* hexagonal Cd1 K1 P1 in P63/mmc, No. 194: PBEsol (remark: doubtful) κ_ph(300 K) perpendicular to the c axis 3.157 W m-1 K-1
* Sn2GeSTe2 in P3m1, at 2 GPa: r2SCAN (remark: doubtful) κ_ph(300 K) perpendicular to the c axis 1.099 W m-1 K-1
* TlSe-type thallium indium ditelluride: PBEsol (remark: doubtful) κ_ph(300 K) perpendicular to the c axis 0.284 W m-1 K-1; vs measured: thermal conductivity 0.5 W/(m K) (295 K)
* LuAlWO6 in P312: r2SCAN (remark: doubtful: two programs disagree under PBEsol) κ_ph(300 K) perpendicular to the c axis 7.340 W m-1 K-1
* rhombohedral ordered Ga0.5Al0.5N in R-3m, No. 166: r2SCAN (remark: doubtful: two programs disagree under PBEsol) κ_ph(300 K) perpendicular to the c axis 20.61 W m-1 K-1
* rhombohedral copper aluminum diselenide in R3m, No. 160: r²SCAN+D3(BJ) (remark: doubtful) κ_ph(300 K) perpendicular to the c axis 5.000 W m-1 K-1, κ_L,c(300 K) 2.505 W m-1 K-1
* tetragonal Ge1 Si4 Sn1 in I-4m2, No. 119, strained +3.6% in shear between [110] and [001]: r2SCAN (remark: doubtful: the differences between the cells may be largely numerical noise or rounding) κ_ph(300 K) perpendicular to the c axis 46.73 W m-1 K-1
* gray selenium: rev-vdW-DF2 (remark: doubtful: two programs disagree under rev-vdW-DF2) κ_ph(300 K) perpendicular to the c axis 1.624 W m-1 K-1; vs measured: thermal conductivity 1.31 W/(m K) (gray, in the basal plane, 300 K)